Compound	Symmetry	Case	Functional	Remark	Calculated band gap [eV]	experiment
akimotoite (MgSiO₃)	No. 148	-	HSE06	-	8.04	MgSiO3 (enstatite, Pbca): band gap = 8.8 eV (300 K, normal-incidence specular reflectance)
Pb5SnSe6	P2/m	-0.8% biaxial strain in the (010) plane	PBE	doubtful: the gap is so narrow that the bands may be crossed or inverted	0.04	-
trigonal WMoN₂	No. 164	uniaxial strain ε = +1.5% along [0001]	PBEsol	-	0.00	-
zinc-blende SiGe	No. 216	-	LDA	-	0.47	Si0.5Ge0.5 (alloy, amorphous): optical gap = 1.43 eV (film, hydrogenated a-Si,Ge:H, about 50 at.% Ge, magnetron sputtered, Tauc plot)
Li4MnCo3O8	R-3m	-1% biaxial strain in the (0001) plane	PBE	-	0.00	-
trigonal Pb₂CoSe₂Te	No. 156	-	r2SCAN	-	0.00	-
Mo2Se3Te	P3m1	-1.5% uniaxial strain along [11-20], other dimensions held	LDA	-	0.55	Mo2Se3Te (alloy, P63/mmc): optical gap = 1.42 eV (1 layer, photoluminescence peak)
monoclinic GeHfO₄	No. 14	-	HSE06@PBE	-	4.08	-
tetragonal ZnF₂	-	uniaxial strain ε = +1.5% along [001]	PBE+D3	-	3.42	unstrained ZnF2 (P42/mnm): band gap = 7.0 eV
cubic Ga₂Ge₂O₇	No. 227	-	PBE	-	0.79	-
cubic VZr	No. 221	uniaxial strain ε = +1.2% along [001]	PBE	-	0.00	-
cubic LiPd₂Cu	No. 225	in the unit cell of LiPd₂Ge	PBE	-	0.00	-
GaN	-	+1% isotropic strain within the (0001) plane	GW (G₀W₀@PBE)	-	2.97	unstrained GaN (P63mc): band gap = 3.4 eV (bulk)
monoclinic HgZn₄S₃Se₂	No. 8	+2% isotropic strain within the (0001) plane	HSE06@PBE	-	1.17	-
tetragonal ZrHfO₄	No. 115	-	GW (G₀W₀@PBEsol)	-	6.00	-
monoclinic WMo₃S₈	No. 8	under uniaxial strain of +1.5% in the [001] direction, other dimensions fixed	vdW-DF-C09	-	0.77	-